Calculations on LiTaOsGe (F-43m) with mBEEF yield a m$_{h}$* (harmonic average over directions) of 0.463 m₀.

Calculations on Zr$_{2}$Sn (I4/mmm) with LDA yield a N(E) within ~0.2 eV of E$_{F}$ of 0.865 states/eV per atom and an average band velocity magnitude at E$_{F}$ of 3.016 10⁵ m/s.

Calculations on Sc4InN5 (I4/m) with PET-OMat-S (machine-learned potential) yield a C$_{44}$ of 143.7 GPa, a Hill-averaged Poisson ratio of 0.215, an isotropic aggregate V$_{P}$ of 8.333 km s⁻¹, a polycrystalline shear wave velocity of 5.021 km s⁻¹ and a Debye temperature from elastic constants of 725.6 K.

With r2SCAN, we obtain for Ge$_{4}$RuP$_{4}$ (P1) a m$_{h}$* (harmonic average over directions) of 1.070 m₀.

Calculations on Pt3Sn2Pb (R32) with r2SCAN+SOC yield a volume of 20.9 A^3/atom.

Calculations on YRuPO (P4/nmm) with PBEsol yield a N(E) within ~0.2 eV of E$_{F}$ of 0.324 states/eV per atom, a polycrystalline shear modulus in the Voigt-Reuss-Hill approximation of 53.17 GPa, a VRH Young's modulus of 139.5 GPa, a C$_{11}$ of 233.8 GPa, a C$_{12}$ of 119.8 GPa and a C$_{13}$ of 82.67 GPa.

With LDA, we obtain for Au$_{2}$CdSiS$_{3}$Te (Cm) (remark: doubtful: the gap is so narrow that the bands may be crossed or inverted) a calculated direct band gap of 0.435 eV.

Calculations on SnSi7 (Amm2) with GFN1-xTB (tight binding) yield a volume of 23.0 A^3/atom.

Calculations on InGaTe (P3m1) with vdW-DF3-opt2 yield a volume of 28.1 A^3/atom.

With WC, we obtain for full-Heusler NbNi$_{2}$Ga a N(E) within ~0.2 eV of E$_{F}$ of 0.613 states/eV per atom and an average band velocity magnitude at E$_{F}$ of 3.216 10⁵ m/s.

Calculations on MoP (P-6m2) (under uniaxial strain of +2.4% in the [1-100] direction) with r2SCAN yield a unit-cell parameter a of 3.290 Å, a cell length c of 3.163 Å, a crystal density of 7.217 g/cc, a mean nearest-neighbour (NN) spacing of 2.456 Å, a minimum distance from P to its nearest neighbors of 2.456 Å and a first-shell P bond distance (max.) of 2.471 Å. Experimentally, unstrained MoP (WC type, P-6m2) has a = 3.223, c = 3.191 Å. Experimentally, unstrained MoP (hexagonal, P-6m2) has a density of 7.34 g/cm³ (298 K).

Calculations on SnHfO$_{3}$ (R3m) with LDA (remark: doubtful: it includes the strain energy of another functional's geometry) yield a formation energy from the elements of -2.90 eV atom⁻¹.

With PET-OMat-S (machine-learned potential), we obtain for TiCu2Al (Fm-3m) (+1.6% biaxial strain in the (001) plane, other dimensions held) (remark: without LO-TO splitting) an ω$_{max}$(Γ) of 271 1/cm.

With r2SCAN, we obtain for BaCaZnBi$_{2}$ (Cmc2$_{1}$) (under biaxial strain of +0.5% in the (001) plane) an E$_{strain}$ of 0.441 meV atom⁻¹ and an average in-plane stress (tensile positive) of 0.430 GPa.

Calculations on MnCo$_{5}$ (P-62m) with r2SCAN (remark: doubtful) yield a formation energy from the elements of 0.05 eV atom⁻¹.

Calculations on V$_{2}$AlC MAX phase (under uniaxial strain of -1% in the [11-20] direction) with HSE06 yield a calculated band gap E$_{g}$ of 0.00 eV. Experimentally, unstrained V2AlC (MAX phase, P63/mmc) has a band gap of 0 eV (a metal, no gap).

With SCAN, we obtain for Rh2In3 (P-3m1) (-0.8% uniaxial strain along [0001]) a N(E) within ~0.2 eV of E$_{F}$ of 0.629 states/eV per atom.

Calculations on NbPt2 (Immm) with optB88-vdW (remark: without LO-TO splitting) yield an ω$_{max}$(Γ) of 187 1/cm.

Calculations on InAl$_{4}$As$_{2}$Sb$_{3}$ (Cm) (under uniaxial strain of +1% in the [010] direction) with HSE06 yield a first-shell In bond distance (max.) of 2.796 Å and a strain averaged over the two transverse directions of -0.254 %.

With GFN1-xTB (tight binding), we obtain for wurtzite BP (P6$_{3}$mc) (under biaxial strain of +1% in the (10-10) plane) an E$_{strain}$ of 3.015 meV atom⁻¹ and an average in-plane stress (tensile positive) of 3.961 GPa.

With HISS+SOC, we obtain for La$_{4}$Ga$_{4}$SeS (C2/m) a N(E) within ~0.2 eV of E$_{F}$ of 0.271 states/eV per atom.

Calculations on ZrCr$_{2}$ (Fd-3m) (at the lattice parameters of TaCr$_{2}$) with r2SCAN yield a total magnetic moment per atom of 0.00 μB/atom.

With PBEsol, we obtain for MoNiGa (Imma) an electrical resistivity at 300 K of 32.3 uOhm cm.

With PBEsol, we obtain for Li$_{3}$NbO$_{4}$ (I4/mmm) (under biaxial strain of -1.5% in the (110) plane) a volume of 8.7 A^3/atom. In experiments on unstrained Li3NbO4 (C2/m), the volume is 9.39 Å³/atom (20 K, diffraction).